First-principles data

* Pd2PtGe in Fmmm: r2SCAN meta-GGA mean Bader basin volume (Pd) 15.2 Å³, mean Bader basin volume (Pt) 17.5 Å³, mean Bader basin volume (Ge) 12.3 Å³
* orthorhombic La₄SiBr₆ in Pbam: r2SCAN+rVV10 plasma frequency 1.60 eV, rms Fermi velocity 3.18 ×10⁵ m/s, resistivity times mean free path 63.6 ×10⁻¹⁶ Ω m², lowest plasma frequency 0.27 eV, highest plasma frequency 2.74 eV, resistivity times mean free path along best axis 21.8 ×10⁻¹⁶ Ω m²
* trigonal Rh₃ZrMg₂ in P3̄m1: r2SCAN meta-GGA field gradient Vzz (Mg) -0.12 ×10²¹ V/m², field gradient's asymmetry (Mg) 0.00, quadrupole coupling size (Mg) 0.564 MHz, highest NQR line (Mg) 0.169 MHz, field gradient Vzz (Zr) 2.94 ×10²¹ V/m², field gradient's asymmetry (Zr) 0.00
* tetragonal TcRb₂IBr₅ in I4mm: r2SCAN+rVV10 sizes of spin moments (with spin-orbit coupling, Tc) 2.20 μB
* tetragonal In₂MgCuTe₄ in I4̄2m: r2SCAN+rVV10 mean Bader basin volume (Cu) 17.6 Å³, mean Bader basin volume (Mg) 8.0 Å³, mean Bader basin volume (In) 27.1 Å³, mean Bader basin volume (Te) 46.5 Å³
* monoclinic monostrontium ruthenate (SrRuO₃) in C2/c: r2SCAN meta-GGA plasma frequency 1.02 eV, rms Fermi velocity 1.29 ×10⁵ m/s, resistivity times mean free path 68.6 ×10⁻¹⁶ Ω m², lowest plasma frequency 0.30 eV, highest plasma frequency 1.70 eV, resistivity times mean free path along best axis 26.0 ×10⁻¹⁶ Ω m² [experimental value: SrRuO3 (Pnma): plasma energy 3.41 eV (film, Drude-Lorentz fit to ellipsometry)]
* tetragonal Cr₂MnF₈ in I4̄2m: r2SCAN+U volume 11 Å³/atom
* trigonal IrMgAgCl₆ in P3̄1c: r2SCAN meta-GGA electrons per atom (filled shells, Ag 4d) 9.9, band centre from the valence band top (filled shells, Ag 4d) -2.16 eV, electrons per atom (filled shells, Ir 5d) 7.4, band centre from the valence band top (filled shells, Ir 5d) -2.24 eV, electrons per atom (filled shells, Cl 3p) 5.5, band centre from the valence band top (filled shells, Cl 3p) -3.40 eV
* monoclinic Y₆SbAs₂P₃ in C2/m: r2SCAN meta-GGA elastic constant (C44) 79.0 GPa, elastic constant (C55) 49.2 GPa, elastic constant (C66) 45.9 GPa, elastic constant (C15) 14.7 GPa, elastic constant (C25) -8.2 GPa, elastic constant (C35) -7.5 GPa
* monoclinic Ga₉Pt₃Y₂ in C2/c: r2SCAN meta-GGA field gradient Vzz (Y) 0.58 ×10²¹ V/m², field gradient's asymmetry (Y) 0.23
* rhombohedral NbTa₆ in R3̄: r2SCAN meta-GGA wavelength (dip in reflectance) 560 nm, reflectance (dip in reflectance) 37 %
* orthorhombic Y₅Ge₂Sb₂ in Cmce: r2SCAN+rVV10 unscreened plasma energy of free electrons 1.85 eV, least unscreened plasma energy over polarisations 1.52 eV, lowest plasmon 14.93 eV, sunlight absorbed by an opaque piece 57 %, daylight through a 10 nm film 32 %, width of hyperbolic range 0.00 eV
* rhombohedral copper indium disulfide (CuInS₂) in R3m: r2SCAN meta-GGA mean Bader basin volume (Cu) 14.5 Å³, mean Bader basin volume (In) 18.9 Å³, mean Bader basin volume (S) 25.8 Å³
* monoclinic CuCaBaO₃ in C2/m: r2SCAN meta-GGA mean field temperature 460 K, Curie Weiss temperature -339 K, magnon bandwidth 488 meV, fastest magnon speed 290 km/s
* hexagonal Ir₃Sc₃Ge₂Si in P6̄2m: r2SCAN meta-GGA electrons per atom (filled shells, Ge 4p) 3.2, band centre from the Fermi level (filled shells, Ge 4p) -3.31 eV, electrons per atom (filled shells, Si 3p) 2.9, band centre from the Fermi level (filled shells, Si 3p) -4.73 eV
* Rb2AgSb in Cmcm: r2SCAN+rVV10 electron density of states mass 0.52 m_e, effective density of conduction states at 300 K 9.3e+18 per cm³, distance to the next conduction band 0.18 eV, hole mass 3.1 m_e, hole density of states mass 6.9 m_e, effective density of valence states at 300 K 4.5e+20 per cm³
* ordered inverse spinel MnMg₂O₄: HSE06 hybrid DFT sizes of the largest moments within atomic spheres (Mn) 2.64 μB
* monoclinic ordered Cs₀.₅Na₀.₅GeBr₃ in C2/c: r2SCAN+rVV10 electrons per atom (filled shells, Cs 5p) 6.0, band centre from the valence band top (filled shells, Cs 5p) -7.38 eV, electrons per atom (filled shells, Ge 4s) 1.8, band centre from the valence band top (filled shells, Ge 4s) -5.98 eV, electrons per atom (filled shells, Ge 4p) 1.9, electrons per atom (filled shells, Br 4p) 5.4
* CaBi(AsO4)2 in I-4: r2SCAN meta-GGA electrons per atom (filled shells, As 4p) 1.2, band centre from the Fermi level (filled shells, As 4p) -4.88 eV, electrons per atom (filled shells, O 2p) 5.0, band centre from the Fermi level (filled shells, O 2p) -2.55 eV
* monoclinic Rh₃Sr₂O₈ in C2/m: r2SCAN meta-GGA elastic constant (C11) 166 GPa, elastic constant (C12) 74.2 GPa, elastic constant (C13) 93.1 GPa, elastic constant (C22) 221 GPa, elastic constant (C23) 114 GPa, elastic constant (C33) 217 GPa
* orthorhombic Pu₂PdTlS₄ in Cmcm: r2SCAN meta-GGA magnetisation 0.55 T, spin polarisation at Fermi level 81 %
* orthorhombic CeCsTeCl₂ in Cmcm: r2SCAN+rVV10 sizes of spin moments (with spin-orbit coupling, Ce) 1.00 μB
* rhombohedral Sc₃Na₄SbSe₈ in R3̄m, antimony-121 Mössbauer spectra: r2SCAN meta-GGA isomer shift against InSb (Sb) -8.19 mm/s, quadrupole coupling (Sb) 0.95 mm/s, field gradient Vzz (Sb) -2.16 ×10²¹ V/m², field gradient's asymmetry (Sb) 0.00
* monoclinic tetraboron carbide (B₄C) in Cm: r2SCAN meta-GGA hole mass (at 13° from the normal to the bc plane) 0.37 m_e, hole mass (along b) 0.59 m_e, hole mass (at 13° from c) 1.3 m_e